Simulation summary

Compound  Space group  Theory  Result  experimental value
hexagonal Ca₇Mg₆Si₁₄  P6/mmm  r²SCAN  width of the hyperbolic range of photon energy 0.67 eV; chroma C* 7; lightness L* 72; redness a* 1; yellowness b* -7; least plasma energy over polarisations 1.26 eV  -
ThSe2  Pnma  r²SCAN  static dielectric constant 28.0  -
rhombohedral Li₂ZrTeO₆  R3  HSE  calculated least direct gap 5.21 eV; calculated band gap with spin-orbit coupling 4.87 eV  optical gap 4.06 eV (at an unstated temperature)
Janus SnSeS  -  derived from G0W0 from r2SCAN  calculated mismatch between the G0W0 gap and 0.95 eV 0.86 eV  -
monoclinic lead squarate (PbC₄O₄)  C2/m  HSE06, on the structure from r2SCAN  electronic permittivity in HSE06 3.70  -
tetragonal samarium arsenate (SmAsO₄)  I4₁/a  r²SCAN  density 6.50 g/cm³; energy above competing phases -256 meV/atom  -
tetragonal Ba₃Zr₂Se₃S₄  I4/mmm  r²SCAN  electronic permittivity 7.64  -
orthorhombic LaMgNiAgIn₂  Cmcm  r²SCAN  net magnetic moment 0.00 μB/atom  -
hexagonal LaYbIn₄  P6̄m2  GGA-PBEsol  phonon-limited resistivity at 300 K 50.9 μΩ cm  -
cubic ScPd₆In  Fm3̄m  r²SCAN  density 10.46 g/cm³; cohesive energy 4.54 eV/atom; states at Fermi level 0.615 per eV per atom  -
Pd2Cu2Zn3Sn  R-3m  r2SCAN+rVV10  formation energy -0.28 eV/atom  -
K2PtSe2  Immm  r²SCAN  density 5.29 g/cm³; energy above competing phases -93 meV/atom; cohesive energy 3.57 eV/atom  -